First-principles data

At the PET-OMat-S (machine-learned potential) level, Ta2WC3 in I4/mmm shows an elastic constant C44 of 134.9 GPa. At the r2SCAN level, orthorhombic YAlO3 (yttrium monoaluminate) in Imma shows a shear modulus (Hill average) of 107.4 GPa, a Young's modulus (Hill average) of 274.8 GPa, an energy relative to the R-3c structure of -1.23 meV/atom, a Poisson's ratio (Hill average) of 0.279 and a longitudinal speed of sound in a polycrystal of 8.071 km/s. Measurements on YAlO3 (Pnma) find a longitudinal speed of sound of 8.13 km/s (at room temperature, from the elastic moduli and density). At the rigid-ion Morse (force field) level, tetragonal Zn2SiO4 (zinc orthosilicate) in I-42d ((001) in-plane biaxial strain of +1.5%) shows an energy relative to the unstrained cell of 1.676 meV/atom and a mean in-plane stress, positive in tension of 1.645 GPa. At the PET-OMAD-S (machine-learned potential) level, a freestanding sheet of Bi2Te3 (dibismuth tritelluride) (+0.75% in-plane biaxial strain) shows a lowest optical phonon at the zone centre (negative if imaginary) of 36.94 cm⁻¹. According to SCAN, a sheet of WMoSe4 (+2% biaxial strain in its plane) has an electron affinity of 4.18 eV. According to PBE+D3(BJ), hexagonal TiS2 (titanium disulphide) in P63mc has a density of states within about 0.2 eV of the Fermi level of 0.180 states/eV per atom, a shear modulus (Hill average) of 25.45 GPa, a Young's modulus (Hill average) of 63.77 GPa, an elastic constant C11 of 141.2 GPa, an elastic constant C12 of 28.80 GPa and an elastic constant C13 of 12.74 GPa. At the PET-OMAD-S (machine-learned potential) level, orthorhombic ordered Si0.5Ge0.125Sn0.375 in Cmm2 shows a formation energy of 0.12 eV/atom. At the PBEsol level, cubic Mg4HfSiO8 in F-43m shows an elastic constant C44 of 81.00 GPa, a Poisson's ratio (Hill average) of 0.304, a longitudinal speed of sound in a polycrystal of 7.235 km/s, a transverse speed of sound in a polycrystal of 3.840 km/s and an elastic Debye temperature of 583.9 K. According to revPBE, a sheet of NiSe has a work function of 4.50 eV. At the GW (G0W0@PBE) level, trigonal CuBiO2 in P3m1 (at 8 GPa) shows a theoretical smallest direct gap of 1.633 eV. At the r2SCAN level, CdGeAs2 in Pmm2 shows a density of states within about 0.4 eV of the Fermi level of 0.171 states/eV per atom. At the PBE level, rhombohedral InGaZnO4 (indium gallium zinc oxide) in R3m (+0.75% strain applied along the [1-100] axis) shows an energy relative to the unstrained cell of 0.279 meV/atom and a uniaxial stress, positive in tension of 1.113 GPa. At the r2SCAN+rVV10 level, monoclinic Ge3C in C2/m (+2% (010) biaxial strain, out-of-plane dimension fixed) shows a density of states within about 0.2 eV of the Fermi level of 0.054 states/eV per atom. According to PBE, β-GaAlO3 ((010) in-plane biaxial strain of +2.4%) has a mean electron effective mass of 0.30 m_e. At the PBEsol level, nitratine (nitrate of soda) in R-3c shows a theoretical smallest direct gap of 3.281 eV. At the MACE-MPA-0 (machine-learned potential) level, monoclinic ordered Sn0.5Si0.5O2 in Pc ((001) in-plane biaxial strain of -2%) shows an energy relative to the unstrained cell of 3.102 meV/atom and a mean in-plane stress, positive in tension of -1.488 GPa. At the r2SCAN level, tetragonal Mg2ScPO2 in I4/mmm (at 4 GPa) shows a density of states within about 0.2 eV of the Fermi level of 0.013 states/eV per atom. According to PBEsol, cubic YCd3 in Fm-3m (at 3 GPa) has a volume of 21.1 Å³/atom. As measured, YCd3 (Fm-3m) at ambient pressure has a volume of 25.45 Å³/atom (diffraction). According to r2SCAN, GaAlNAs in P3m1 (+4.5% uniaxial strain along [1-100]) has a density of states within about 0.2 eV of the Fermi level of 0.103 states/eV per atom. According to WC, Li2HOI in Pnma (remark: doubtful: it includes the strain energy of another functional's geometry) has a formation energy of -1.52 eV/atom. According to PBE, tetragonal RuFeAl2 in P4/mmm (at 6 GPa) has a density of states within about 0.2 eV of the Fermi level of 0.901 states/eV per atom, a mean Fermi velocity of 3.606 10⁵ m/s, a spin polarisation near the Fermi level of -45.52 % and a largest spin moment on one atom of 0.786 μB. According to rigid-ion Morse (force field), orthorhombic perovskite barium metatitanate (remark: doubtful) has an energy relative to the C2221 structure of -29.95 meV/atom. At the PBEsol level, La2Al3Sn in Pmm2 shows a lowest optical phonon at the zone centre (negative if imaginary) of 61.91 cm⁻¹. According to PBEsol, Ba2LaTaO6 in R-3 (-2% biaxial strain in the (0001) plane) has a volume of 15.7 Å³/atom.